Crystal  Space group  System  Functional  Remark  Result  lab value
BiVC$_2$  P6$_3$mc  (0001) plane strained biaxially by +2.4%  PBE+D3(BJ)  -  strain perpendicular to the (0001) plane -2.996 %  -
zinc blende gallium antimonide  F$\bar{4}$3m  -  DFT (LDA)  without LO-TO splitting  highest phonon wavenumber at q = 0 (without LO–TO splitting) 228 cm⁻¹  highest zone-centre phonon = 226 cm⁻¹ (by Raman scattering, on a bulk sample)